Simulation summary

At the r2SCAN level, Ti2PdN in P63/mmc shows an energy of formation of -1.25 eV/atom. At the DD-r²SCANH with spin-orbit coupling level, Ca7Ti8SnO24 in I-4m2 shows a calculated band gap of 3.03 eV. At the r2SCAN level, MnPd6Bi in Fm-3m shows a volume of 16.1 Å³/atom. At the r2SCAN level, the (130) facet of Zr3TlS in Cmcm shows a work function of 3.86 eV. According to r2SCAN, Ti6Ni7Al16 in Fm-3m has an energy of formation of -0.60 eV/atom. At the r²SCAN+rVV10, quasi-harmonic to first order level, AuCu3-type YIn3 shows a mean linear thermal expansion at 300 K by r2SCAN of 17.0 10⁻⁶/K, a mean linear thermal expansion from 300 to 1000 K by r2SCAN of 17.4 10⁻⁶/K, a mean Grüneisen parameter at 300 K by r2SCAN of 1.90 and a thermal pressure coefficient at 300 K by r2SCAN of 3.20 MPa/K. Measurements on it find a linear thermal expansion coefficient of 18.2 10⁻⁶/K (293 K, X-ray diffraction). According to HSE06, Ca7FeRu16O48 in P-31m has a calculated band gap of 0.97 eV. At the r2SCAN level, InCrO3 in R-3 shows a volume of 11.2 Å³/atom. At the r2SCAN level, Th5Pb4 in P63/mcm shows a bulk modulus of 76 GPa. At the r2SCAN level, a B interstitial defect in Ti2CN in R-3m shows a binding energy of one added B atom of -2.74 eV, a volume that one added B atom takes up of 8.1 Å³ and a change of the cell's net moment with one B atom added of 0.00 μB. According to r2SCAN, orthorhombic lithium thioindate has a calculated least direct gap of 2.76 eV. In experiments on LiInS2 (Pna21), the band gap is 3.72 eV (orthorhombic wurtzite-type (beta-NaFeO2 type), single crystal, 80 K, optical absorption edge). At the r²SCAN+rVV10 level, β-GeS2 in P21/c shows a density of 2.93 g/cm³, an energy above competing phases of 8 meV/atom and a cohesive energy of 3.80 eV/atom. Measurements on it find a density of 2.935 g/cm³ (α (high-temperature form)). Measurements on GeS2 (phase not stated) find a cohesive energy of 3.63 eV per atom (heats of formation). According to r²SCAN+rVV10, a neutral Pb-site vacancy in Pb4GeTeS4 in R3m (Pb-rich limit) has a defect formation energy of 1.46 eV. According to r2SCAN, interstitial C in Zr3TiN4 in R-3m has a binding energy of one added C atom of -3.49 eV, a volume that one added C atom takes up of 11.3 Å³ and a change of the cell's net moment with one C atom added of 0.00 μB. According to r²SCAN+rVV10, CaAuBi in P63mc has an elongation of the equilibrium shape of 1, a flatness of the equilibrium shape of 1.133, a mean surface energy of the equilibrium shape of 0.77 J/m², a formation energy of a 5 nm particle of -0.600 eV per atom and a sphericity of the equilibrium shape of 0.95. At the HSE06, as a correction to r²SCAN+rVV10 level, the (010) facet of HgAu2GeSe3S in Cm shows an ionisation energy by HSE06 of 5.99 eV and an electron affinity by HSE06 at the most stable face of 5.08 eV. At the r2SCAN level, DyCuGa in C2/m shows a volume of 18.7 Å³/atom. At the r2SCAN level, ScFe2Si2 in Pbcm shows a net moment of 0.00 μB/atom. According to r2SCAN, MnP-type FeAs in Pnma has a bulk modulus of 95 GPa. In the lab, it shows a bulk modulus of 113.5 GPa (orthorhombic MnP-type, powder, 300 K, x-ray diffraction in diamond anvil cell). At the r2SCAN level, the (11-1) surface of Cu2HgSiSeS3 in Cm shows a surface energy of 0.43 J/m2. At the r2SCAN level, TlNbTeO6 in Ima2 shows a shear modulus of 74 GPa and a Young's modulus of 181 GPa. At the r2SCAN level, Mo2GaC MAX phase in P63/mmc shows an elongation of the equilibrium shape of 1.38, a flatness of the equilibrium shape of 1, a share of the equilibrium shape on its main form of face of 49 %, a mean surface energy of the equilibrium shape of 1.953 J/m², a formation energy of a 5 nm particle of 0.081 eV per atom and a sphericity of the equilibrium shape of 0.94. At the r²SCAN+rVV10 level, CaLa2Se4 in I-42d shows a net moment of 0.00 μB/atom. At the r²SCAN+rVV10 level, CrB-type HfAl shows a density of 9.15 g/cm³, an energy above competing phases of 22 meV/atom, a cohesive energy of 5.67 eV/atom and a states at Fermi level of 0.50 per eV per atom. Experimentally, it has a density of 9.042 g/cm³ (X-ray).